First-principles data

Crystal; Space group; System; Theory; Remark; Highest zone-center phonon frequency [cm⁻¹]; measured
ZnSiN2; R3m; -; revPBE+D3(BJ); without LO-TO splitting; 1030; -
In2AlAs3; I-4m2; -; DFT (PBEsol); without LO-TO splitting; 342; -
trigonal InGaAlP3; P3m1; -; PET-OMAD-S (machine-learned potential); without LO-TO splitting; 428; -
tetragonal RuCuTi2; P4/mmm; cell parameters taken from RuCuAl2; MACE-MPA-0 (machine-learned potential); without LO-TO splitting; 307; -
trigonal RuIrAgCu; P3m1; -; DFT (PBEsol); without LO-TO splitting; 260; -
L12 Pd3Ti; Pm-3m; -; PET-OMAD-S (machine-learned potential); without LO-TO splitting; 210; -
rutile stannic oxide; P4_2/mnm; -3% (001) biaxial strain; PBEsol+D3; without LO-TO splitting; 787; unstrained SnO2 (rutile, P42/mnm): highest zone-centre phonon 776 cm⁻¹ (single crystal, B2g, Raman)
orthorhombic indium(I) bromide (InBr); Cmcm; -; DFT (PBEsol); without LO-TO splitting; 100; -
tetragonal Cs2HgO2; I4/mmm; -; PET-OMAD-S (machine-learned potential); without LO-TO splitting; 605; -
cubic titanium dihydride; -; at 6 gigapascals; PET-OMAD-S (machine-learned potential); without LO-TO splitting; 1386; -
AlSb; F-43m; at 2 GPa; PET-OMAD-S (machine-learned potential); without LO-TO splitting; 324; AlSb (F-43m) at ambient pressure: highest zone-centre phonon 319 cm⁻¹ (infrared reststrahlen reflectivity)
aluminum nitride (AlN); -; at 2 gigapascals; DFT (PBE); without LO-TO splitting; 716; AlN (F-43m): highest zone-centre phonon 646 cm⁻¹ (film, infrared spectroscopic ellipsometry)
tetragonal MgPb2S2Se; I4/mmm; -; PET-OMAD-S (machine-learned potential); without LO-TO splitting; 264; -
tetragonal AgMo3; P4/mmm; -; DFT (r2SCAN); without LO-TO splitting; 259; -
tetragonal WMo2; I4/mmm; -; EAM (force field); without LO-TO splitting; 245; -
cubic ZrAg2Zn; Fm-3m; -; PET-OMAD-S (machine-learned potential); without LO-TO splitting; 185; -
Heusler ScNi2Sn; -; -; DFT (PBEsol); without LO-TO splitting; 248; -
RuAgCu2; P4/mmm; -; MACE-MPA-0 (machine-learned potential); without LO-TO splitting; 208; -
cubic LaPb3; Pm-3m; -; DFT (PBEsol); without LO-TO splitting; 120; -
tetragonal Ga2AlAs3; I-4m2; -; PET-OMAD-S (machine-learned potential); without LO-TO splitting; 364; -
tetragonal TaNi2; I4/mmm; -; EAM (force field); "doubtful: it relaxed to a cell whose proportions differ from the given one's by over 8%; without LO-TO splitting"; 245; -
cubic lithium barium fluoride (LiBaF3); Pm-3m; at 4 gigapascals; DFT (PBEsol); without LO-TO splitting; 437; -
T2-MgAl2C2; -; -; DFT (PBEsol); without LO-TO splitting; 651; -
NaCl-type rubidium iodide; -; at 2 gigapascals; DFT (LDA); without LO-TO splitting; 107; RbI (Fm-3m): highest zone-centre phonon 76 cm⁻¹ (film, far-infrared transmission)